DFT results

Ba8Sn3GeP8 (P1, No. 1), (001) biaxial strain, ε = -2.4%
functional: hybrid DFT (HSE06)
calculated band gap: 0.77 eV

TiFeAl (I4mm, No. 107)
functional: DFT (PBEsol)
density: 5.425 g/cm³
mean distance to the nearest neighbour: 2.489 Å
lattice constant a: 2.943 Å
lattice constant c: 9.236 Å
mean distance from the Ti site to its 12 nearest neighbours: 2.722 Å

Hf3Sn (P63/mmc)
functional: DFT (r2SCAN)
density: 12.65 g/cm³
mean distance to the nearest neighbour: 3.116 Å
lattice constant a: 6.245 Å
lattice constant c: 5.086 Å
mean distance from the Hf site to its 12 nearest neighbours: 3.120 Å

Ti3IrPd2Ge2Si (Amm2, No. 38)
functional: DFT-LDA
formation energy: -0.82 eV per atom

Ta2WTe3S3 (Cm)
functional: r²SCAN+D3(BJ)
lattice constant a: 14.00 Å
lattice constant b: 3.483 Å
lattice constant c: 9.344 Å
density: 8.297 g/cm³
mean distance to the nearest neighbour: 2.529 Å
β of the conventional cell: 115.8 °

epsilon-Ti2N (P42/mnm), -2.4% biaxial strain in the (100) plane
functional: r²SCAN+D3(BJ)
volume: 11.8 Å³ per atom
expt.: unstrained Ti2N (P42/mnm): volume = 12.37 Å³/atom (diffraction)

Fe4Si3Ge5 (C2, No. 5)
functional: DFT (PBEsol)
lattice constant a: 9.864 Å
lattice constant b: 8.105 Å
lattice constant c: 5.715 Å
density: 5.980 g/cm³
mean distance to the nearest neighbour: 2.249 Å
β of the conventional cell: 125.4 °

Sr2RuS4 (I4/mmm), at 2 GPa
functional: DFT (r2SCAN)
volume: 22.2 Å³ per atom

FeMg6Ge2 (P-62m, No. 189), (11-20) biaxial strain, ε = -4.5%
functional: DFT (PBEsol)
volume: 17.1 Å³ per atom

MgMnMo2O8 (P2, No. 3), +1% (010) biaxial strain, out-of-plane dimension fixed
functional: mTASK
magnetic moment: 0.42 μB per atom

CoPtNi2Si4 (Pm, No. 6), uniaxial [100] strain of +2%
functional: MS2
calculated band gap: 0.00 eV

LaCuF6 (R-3m)
functional: MS-PBEl
magnetic moment: 0.25 μB per atom

Ba2CuAs2 (Cmc21, No. 36)
functional: DFT (r2SCAN)
formation energy: -0.96 eV per atom

SrPdPO6 (P312, No. 149)
functional: hybrid DFT (HSE06)
formation energy: -1.54 eV per atom

HfMoPtS6 (P3m1, No. 156)
functional: DFT (r2SCAN)
density of states within about 0.2 eV of the Fermi level: 0.167 states/eV per atom

In5GaP4Sb2 (Pmm2, No. 25), (010) biaxial strain, ε = +1.6%
functional: DFT-LDA
calculated band gap: 0.00 eV

GdAgOSe (P4/nmm, No. 129)
functional: PBEsol+U+SOC
calculated band gap: 0.86 eV

Ta2Sn2S6TeSe (Cm, No. 8)
functional: PET-OMAD-S (machine-learned potential)
volume: 23.8 Å³ per atom

Chevrel-phase NpMo6Se8 (R-3, No. 148)
functional: MGGAC
magnetic moment: 0.21 μB per atom

ZrPtSe4 (P2/m, No. 10)
functional: DFT-LDA
remark: doubtful: it includes the strain energy of another functional's geometry
formation energy: -0.76 eV per atom

Ga4Al3N4As3 (R3m)
functional: PET-OMAD-S (machine-learned potential)
shear modulus (Hill average): 36.05 GPa
Young's modulus (Hill average): 96.75 GPa
elastic constant C11: 135.5 GPa
elastic constant C12: 73.99 GPa
elastic constant C13: 72.08 GPa
elastic constant C33: 233.0 GPa

VMo2Se2Te4 (P3m1, No. 156)
functional: hybrid DFT (HSE06)
largest spin moment on one atom: 1.501 μB

LiAgGaBO4 (I-4, No. 82)
functional: SevenNet-l3i5 (machine-learned potential)
remark: without LO-TO splitting
highest zone-center phonon: 832 cm⁻¹

V5Te8 (C2/m, No. 12)
functional: PBEsol+DMFT
largest lasting moment of a d shell in the paramagnet: 2.288 μB
largest instantaneous moment of a d shell: 2.696 μB